First-principles data

crystal	symmetry	system	functional	result	measured
NH₄SnI₅	P4̄2m, tetragonal	-	HSE06	calculated band gap 1.86 eV	-
CuBr	I4/m	-	HSE06	calculated band gap 3.22 eV	CuBr (F-43m): band gap 3.07 eV (1.6 K)
sodium zinc antimonide	P4/nmm, tetragonal	-	HSE06	calculated least direct gap 0.10 eV	-
tripotassium orthovanadate	I4̄2m, tetragonal	-	r2SCAN	net magnetic moment 0.00 μB per atom	-
MoMn₂O₅	I4₁/amd, tetragonal	-	r2SCAN+U	net magnetic moment 0.00 μB per atom	-
trilithium bismuthide	R3m, rhombohedral	-	r2SCAN	formation energy -0.62 eV per atom	Li3Bi (Fm-3m): formation enthalpy -55.5 kcal/mol (298 K)
PdNiS₂	P4₂/m, tetragonal	-	PBE	net magnetic moment 0.00 μB per atom	-
VCrAs₂O₆	P3̄1c, trigonal	-	r2SCAN+rVV10	density 4.45 g/cm³; energy above competing phases 14 meV/atom; cohesive energy 5.15 eV/atom	-
Mg₂AlO₅B	P2/m, monoclinic	-	r2SCAN	calculated band gap 6.19 eV	-
ordered CaHf₀.₅Zr₀.₅O₃	P2₁/c, monoclinic	-	HSE06	calculated band gap 5.78 eV	-
In₄CoMgCe	P4/mmm, tetragonal	-	r2SCAN	bulk modulus 60 GPa	-
AlLi₃SiO₅	Pna2₁, orthorhombic	NM calculation	r2SCAN	volume 10.3 Å³ per atom	AlLi3SiO5 (Pna21): volume 9.91 Å³/atom (296 K, diffraction)